Calculated properties

| Formula | Symmetry | System | Theory | Remark | Result | experimental value |
|---|---|---|---|---|---|---|
| Nb$_3$CN$_2$ | P$\bar{6}$m2, No. 187 | F$_\text{N}$ (site 2 of 3), 1/16 substitution | r²SCAN+D3(BJ) | - | substitution energy 0.07 eV | - |
| In$_4$PdPt$_2$ | - | (10$\bar{1}$1) slab, slab thickness of about 7 Å, indexed in the ordered cell, In atoms nearest the surface replaced with Mg | HSE06 | doubtful | density of states within about 0.2 eV of the Fermi level 0.332 states/eV per atom | - |
| TbB12 | Fm-3m | (001) surface, 7.4 Å film | HSE06 | - | net moment 0.54 μB/atom | - |
| BaSr3Se3Te | Pmmm | - | PBEsol | - | energy of formation -1.97 eV/atom | - |
| SnGa$_4$Pd$_3$Ba$_2$ | C222, No. 21 | - | HSE06 | - | density of states within about 0.4 eV of the Fermi level 0.443 states/eV per atom | - |
| Ni$_5$Ir | Amm2, No. 38 | (010) surface plane, 7.6 Å thick film | PBEsol | - | work function 4.76 eV | - |
| TiScO | P4/nmm, No. 129 | neutral Vac$_\text{Sc}$, calculated in a cell of 24 atoms | PBEsol+DMFT | - | largest lasting moment of a d shell in the paramagnet 0.207 μB; largest instantaneous moment of a d shell 1.654 μB | - |
| ScNa3Br6 | P-31c | - | PBEsol | - | lattice constant a 7.270 Å; lattice constant c 12.96 Å; density 3.323 g/cm³; mean distance to the nearest neighbour 2.727 Å; shortest distance between two atoms 2.642 Å | a = 7.251, c = 13.081 Å (diffraction) |
| TiCo2Ni | P4/mmm | neutral Ni vacancy, 32-atom cell, from the pure elements | r²SCAN+rVV10 | doubtful: it includes the strain energy of another functional's geometry | defect formation energy 2.19 eV | - |
| ordered Cd$_{0.75}$Hg$_{0.25}$Se$_{0.25}$Te$_{0.75}$ | Cm, No. 8 | (010) surface plane, 11.3 Å thick film | HSE06 | - | calculated smallest direct gap 1.652 eV | - |
| CuP$_4$ | P2$_1$/c, No. 14 | (010) surface plane, 9.7 Å thick film | r2SCAN | - | surface energy 0.64 J/m2 | - |
| ordered Cd$_{0.6}$Hg$_{0.4}$Se$_{0.4}$Te$_{0.6}$ | Cm, No. 8 | - | HSE06 | - | lattice constant a 15.02 Å; lattice constant b 4.539 Å; lattice constant c 11.08 Å; density 6.475 g/cm³; mean distance to the nearest neighbour 2.736 Å; β of the conventional cell 119.7 ° | - |
| PdLa$_2$Ge$_2$ | C2/m, No. 12 | neutral Pd$_\text{La}$ (8-fold site), calculated in a cell of 30 atoms | HSE06 | - | density of states within about 0.4 eV of the Fermi level 0.382 states/eV per atom | - |
| Ir$_3$HfCa$_2$ | P6$_3$/mmc, No. 194 | (10$\bar{1}$0) surface plane, 4.9 Å thick film | vdW-DF-C09 | - | work function 2.23 eV | - |
| AuAgS$_2$ | P$\bar{1}$, No. 2 | Zn$_\text{Ag}$, 1/9 substitution | HSE06 | - | calculated widest gap near the Fermi level 0.995 eV | - |
| stannite ZnCu$_2$SiS$_4$ | I$\bar{4}$2m, No. 121 | Ga$_\text{Zn}$, 1/4 substitution | HSE06 | doubtful | net spin moment of the cell 0.500 μB; largest spin moment on one atom 0.157 μB | - |
| PdF$_5$ | C2/c, No. 15 | neutral Vac$_\text{F}$ (site 2 of 3), 36-site supercell, μ_Pd at the Pd-rich limit | HSE06+D3(BJ) | doubtful: it includes the strain energy of another functional's geometry | defect formation energy -0.67 eV | - |
| ordered MgSn$_{0.5}$Si$_{0.5}$N$_2$ | I$\bar{4}$2m, No. 121 | P$_\text{N}$, 12.5% P doping | HSE06 | - | calculated widest gap near the Fermi level 1.423 eV; calculated gap between filled and empty levels 1.423 eV | - |
| BiZrY | I4/mmm, No. 139 | (100) surface plane, 4.3 Å thick film | HSE06 | doubtful: it includes the strain energy of another functional's geometry | surface energy 1.31 J/m2 | - |
| ZnPt$_4$Co | P4/mmm, No. 123 | (110) surface plane, 3.9 Å thick film | PET-OMat-S (machine-learned potential) | - | surface energy 1.87 J/m2 | - |
| Pd$_2$LaMgGe$_2$ | P$\bar{3}$m1, No. 164 | (10$\bar{1}$0) surface plane, 15.0 Å thick film | HSE06 | doubtful: it includes the strain energy of another functional's geometry | surface energy 1.41 J/m2 | - |
| Ti$_2$Se | C2/m, No. 12 | - | rev-vdW-DF2 | doubtful: it includes the strain energy of another functional's geometry | energy of formation -0.82 eV/atom | - |
| HfBaS$_3$ | Pnma, No. 62 | (001) surface plane, 10.4 Å thick film | HSE06 | doubtful: the cells may differ in a second way, such as a distortion that only some of them made, so their differences needn't come from the stated change | ionization energy 6.44 eV | - |
| W2Si | Fddd | Ga substituting for Si, 1 in 12 | PBEsol | - | substitution energy 1.32 eV | - |